Calculated properties

Compound & Space group & System & measured & Theory & Remark & Result \\
\hline
ordered GeTe$_{0.5}$Se$_{0.5}$ & No. 166 & - & - & HSE06 & - & calculated least direct gap 0.53 eV \\
In$_{5}$P$_{3}$S$_{3}$ & No. 25 & - & - & HSE06 & - & calculated least direct gap 1.73 eV; calculated band gap with spin-orbit coupling 1.73 eV \\
CaHf$_{3}$O & No. 63 & - & - & r2SCAN & - & shear modulus 54 GPa; Young's modulus 135 GPa \\
chalcopyrite ZnGeP2 & I-42d & - & bulk modulus 79 GPa (energy-dispersive x-ray diffraction in a diamond anvil cell) & r2SCAN+rVV10 & - & bulk modulus 87 GPa \\
PaVO$_{5}$ & No. 57 & - & - & HSE06 & - & net magnetic moment 0.00 μB/atom \\
Ti6TlBi & Pm-3 & - & - & r2SCAN & - & shear modulus 59 GPa; Young's modulus 149 GPa \\
Ba$_{4}$SnO$_{6}$ & No. 167 & - & - & r2SCAN & - & formation energy -2.63 eV/atom \\
LiSrTl$_{4}$ & No. 63 & - & - & G₀W₀@r2SCAN & - & lifetime of electrons at 2 eV by G0W0 7.5 fs; inelastic mean free path of electrons at 2 eV by G0W0 5.8 nm; inelastic mean free path of electrons at 5 eV by G0W0 0.8 nm; lifetime of holes at 2 eV by G0W0 3.3 fs; inelastic mean free path of holes at 2 eV by G0W0 1.7 nm \\
HgFe2(AsO4)2(OH)2 & P21/c & - & - & r2SCAN+U & - & bulk modulus 83 GPa \\
Ag$_{2}$MgSiSeS$_{3}$ & No. 8 & - & - & r2SCAN & - & density 4.09 g/cm³; energy above competing phases 56 meV/atom; cohesive energy 3.66 eV/atom \\
Y$_{3}$In$_{2}$Ga$_{3}$O$_{12}$ garnet & - & - & - & HSE06, on the structure from r2SCAN, of the electrons alone, at long wavelengths & - & refractive index in HSE06 1.920; birefringence in HSE06 0.000 \\
double perovskite Sr$_{2}$AlSbO$_{6}$ & - & - & - & HSE06 & - & calculated least direct gap 4.24 eV; density 5.97 g/cm³; energy above competing phases -3 meV/atom \\
Rb$_{3}$YF$_{6}$ & No. 14 & - & - & r2SCAN0 & - & formation energy -3.63 eV/atom \\
ordered Mg$_{0.5}$Zn$_{4.5}$Al & No. 141 & - & - & Meep, on r2SCAN & - & wire-grid extinction ratio at 365 nm 29.2 dB; wire-grid transmittance at 365 nm 83 % \\
AgHg$_{2}$AlS$_{4}$ & No. 121 & - & - & HSE06 & - & net magnetic moment 0.00 μB/atom \\
Hf$_{2}$ZrO & No. 9 & (021) face & - & r2SCAN & - & surface energy 1.93 J/m2 \\
FeN & No. 216 & - & - & r2SCAN & - & formation energy -0.15 eV/atom \\
Zr$_{12}$Tl$_{3}$Sn & No. 229 & - & - & r2SCAN & - & net magnetic moment 0.00 μB/atom \\
BaAu3Si & P4/nmm & - & - & r2SCAN & - & bulk modulus 79 GPa \\
La$_{3}$Pd$_{7}$Ge$_{4}$ & No. 12 & - & - & r2SCAN & - & redness a* less yellowness b* -3.7 \\
RhPd3Bi8 & P2/m & - & - & r2SCAN+rVV10 & - & net magnetic moment 0.00 μB/atom \\
Mg4ZnSe5 & R3m & - & - & r2SCAN & - & electronic permittivity by r2SCAN 4.64 \\
Zr$_{6}$C$_{2}$N & No. 12 & spin-orbit: if heavy & - & r2SCAN & - & logarithmic mean energy of the phonons that couple in r2SCAN, with any correction for spin-orbit coupling 19.8 meV; London penetration depth without defects in r2SCAN, with any correction for spin-orbit coupling 61 nm; coherence length without defects in r2SCAN, with any correction for spin-orbit coupling 93 nm; spread of the superconducting gap over the Fermi surface in r2SCAN, with any correction for spin-orbit coupling 40 %; product of λ and the phonons' mean square energy in r2SCAN, with any correction for spin-orbit coupling 552 meV² \\
stannite CuZn2InS4 & I-42m & - & - & r2SCAN & - & largest coupling of a longitudinal thickness vibration 0.4 %; largest longitudinal piezoelectric strain coefficient 2.3 pC/N; largest longitudinal piezoelectric stress coefficient 0.20 C/m²; largest transverse coefficient e31,f of a clamped film 0.23 C/m²; largest longitudinal piezoelectric voltage coefficient 27.1 mV m/N; largest harvesting figure e31,f²/ε 0.6 GPa \\
Cu$_{3}$ScSe$_{3}$ & No. 148 & - & - & HSE06 & without LO-TO splitting & highest zone-center phonon frequency 223 cm-1 \\
CaMg$_{4}$Ir & No. 51 & - & - & r2SCAN, for the best-conducting or the mean polarisation & - & energy of the lowest plasmon for the best-conducting or the mean polarisation 10.24 eV \\
Ho$_{2}$HgPb$_{3}$ & No. 65 & - & - & r2SCAN & - & formation energy -0.49 eV/atom \\
Hf$_{2}$Sb$_{3}$Te & No. 8 & - & - & r2SCAN+rVV10 & - & bulk modulus 85 GPa \\
ordered Cs$_{1.5}$Na$_{0.5}$S & No. 72 & - & - & r2SCAN+rVV10 & - & calculated band gap 2.50 eV \\
SrIrIn2 & Cmcm & (112) surface & - & r2SCAN+rVV10 & - & surface energy 1.07 J/m2 \\
KAu3In4 & P4/mmm & (113) surface & - & r2SCAN+rVV10 & - & surface energy 0.70 J/m2 \\
CaTb$_{2}$S$_{4}$ & No. 122 & - & - & r2SCAN & - & electron-phonon coupling λ with 0.05 holes per atom in r2SCAN 0.665; logarithmic mean energy of the phonons that couple with 0.05 holes per atom in r2SCAN 16.1 meV; superconducting temperature by anisotropic theory with 0.05 holes per atom in r2SCAN 5.8 K; superconducting temperature with 0.05 holes per atom in r2SCAN 5.3 K \\